formula; symmetry; case; functional; remark; result; experimental value
Mg₄CdSeTe₄; I4/mmm, No. 139; at 4 GPa; PBEsol; doubtful: the gap is so narrow that the bands may be crossed or inverted; calculated minimum direct energy gap 0.345 eV; -
Mg4SeTe3; R3m; -0.8% biaxial strain in the (0001) plane; GW (G₀W₀@r2SCAN); -; calculated minimum direct energy gap 3.479 eV; -
Mg2CdZnTe4; P-4m2; -; r2SCAN; -; calculated minimum direct energy gap 2.022 eV; -
Sn₃Ge₂S₁₀; P3̄m1, No. 164; -2.4% (0001) biaxial strain; HSE06; -; calculated minimum direct energy gap 1.817 eV; -
PbCsCO₃F; P6̄m2, No. 187; -; HSEsol; -; calculated minimum direct energy gap 4.935 eV; -
strontium magnesium oxide (Sr₂Mg₃O₅); Immm, No. 71; -; HISS; -; calculated minimum direct energy gap 4.229 eV; -
barium gallium tantalum oxide (Ba₂GaTaO₆); Fm3̄m, No. 225; -; HSE06; -; calculated minimum direct energy gap 5.524 eV; -
C2BiO3; C2/m; -0.8% biaxial strain in the (100) plane; HSE06+D3; -; "calculated minimum direct energy gap 3.847 eV; E_strained − E_unstrained 1.046 meV/atom; average in-plane stress (tensile positive) -1.222 GPa"; -
BiAgSF₂; Cmcm, No. 63; -; HSE06; -; calculated minimum direct energy gap 3.698 eV; -
CNH₆F; R3m, No. 160; -; DD-PBE0; -; calculated minimum direct energy gap 11.80 eV; -
GaAl4Sb5; I-4m2; -; HSEsol; -; calculated minimum direct energy gap 1.432 eV; Al0.8Ga0.2Sb (alloy, F-43m): band gap 1.49 eV (300 K, cast ingot, p-type 8.6e17 to 2.8e18 cm-3, optical)
MgSnO3; C2/m; -; r2SCAN+rVV10; -; calculated minimum direct energy gap 2.914 eV; -
Ga₄BAs₅; R3m, No. 160; -; PBE0; -; calculated minimum direct energy gap 1.302 eV; -
Ag₃AsSe₄; P4̄3m, No. 215; -2.4% (111) biaxial strain; HSE06; doubtful; calculated minimum direct energy gap 0.695 eV; -
rubidium sodium magnesium arsenide (RbNaMg₂As₂); P4mm, No. 99; in the KNaMg₂As₂ lattice; PBE0; -; calculated minimum direct energy gap 2.321 eV; -
bismuth selenide (Bi₂Se₃); P3̄m1, No. 164; -; HSE12s; -; calculated minimum direct energy gap 0.906 eV; Bi2Se3 (rhombohedral tetradymite, R-3m): band gap 0.22 eV (10 K, luminescence)